Computed values

[DFT-r2SCAN] HfSTe (space group P63mc, #186), atomically thin sheet, 4-layer slab (remark: doubtful): electron affinity = 5.36 eV
[PBE+rVV10L] 3R-WS2, atomically thin sheet, 2-layer slab (remark: doubtful): electron affinity = 3.94 eV
[DFT-PBEsol] Rb2BrI(1 1 0) (space group P4/mmm, #123), 7.1 Å thick film: electron affinity = 1.65 eV
[DFT-PBEsol] SnGeO4(0 1 0) (space group Cmmm, #65), 9.8 Å thick film: electron affinity = 6.26 eV
[DFT-PBEsol] magnesium cadmium zinc selenide (MgCdZn3Se5) (space group R3m, #160), (11-20) surface plane, 6.1 Å thick film: electron affinity = 3.75 eV
[RPBE] NbVO5 (space group Cm), (010) surface, 7.5 Å film: electron affinity = 4.81 eV
[DFT-r2SCAN] CdPO3, atomically thin sheet: electron affinity = 5.83 eV
[PBEsol+D3(BJ)] InAl2AsSb2(1 0 0) (space group I-4m2, #119), 8.6 Å thick film: electron affinity = 4.16 eV
[PBEsol+D3] rock-salt GaN(0 0 1) (space group Fm-3m, #225), 12.7 Å thick film: electron affinity = 4.75 eV; vs observed: GaN (wurtzite, P63mc): electron affinity 4.1 eV (298 K)
[r2SCAN+rVV10] GeSb2Te4 (space group R3m, #160), atomically thin sheet, 2-layer slab (remark: doubtful): electron affinity = 4.14 eV
[DFT-PBE] zinc tin arsenide (ZnSnAs2) (space group P3m1, #156), (11-20) surface plane, 4.2 Å thick film: electron affinity = 4.00 eV
[PBE+D3] gallium aluminum antimonide (Ga4AlSb5) (space group R3m, #160), (11-20) surface plane, 4.3 Å thick film: electron affinity = 3.56 eV
[DFT-HSE06] Li2HOI(0 0 1) (space group Pnma, #62), 6.6 Å thick film: electron affinity = 1.82 eV
[revPBE] ZnGeN2(11-20) (space group P3m1, #156), 9.6 Å thick film: electron affinity = 4.93 eV
[DFT-PBE] WSeTe (space group P-3m1, #164), atomically thin sheet, layer count 1 (remark: doubtful): electron affinity = 3.11 eV
[HSE06@PBE] HfPt2Se6 (space group C2/m), sheet, 2 layers: electron affinity = 4.52 eV
[DFT-PBEsol] hafnium oxide (HfO2) (space group Pbca, #61), (0 0 1) surface plane, 15.2 Å thick film: electron affinity = 3.62 eV; vs observed: HfO2 (phase not stated): electron affinity 2.5 eV
[DFT-PBEsol] Sn3SiS8, neutral V_S (site 2 of 3) in a sheet, 24 atoms per supercell (remark: doubtful): electron affinity = 5.26 eV
[revTPSS] γ-Y2Si2O7(0 1 0) (space group P21/c, #14), 16.2 Å thick film: electron affinity = 1.94 eV
[DFT-PBE] θ-Al2O3(1 0 0), 17.2 Å thick film: electron affinity = 2.50 eV; vs observed: Al2O3 (phase not stated): electron affinity 1 eV
[DFT-PBEsol] scandium iron chloride (ScFeCl6), atomically thin sheet: electron affinity = 6.65 eV
[HSE06@PBE] ZnGaPS(11-20) (space group R3m, #160), 3.8 Å thick film: electron affinity = 3.01 eV
[DFT-PBE] low quartz (SiO2), (0001) surface plane, 5.5 Å thick film: electron affinity = 4.58 eV; vs observed: SiO2 (amorphous): electron affinity 0.9 eV (300 K, approximate)
[DFT (LDA)] 2H-InAs(11-20), 4.3 Å thick film: electron affinity = 3.67 eV; vs observed: InAs (F-43m): electron affinity 4.9 eV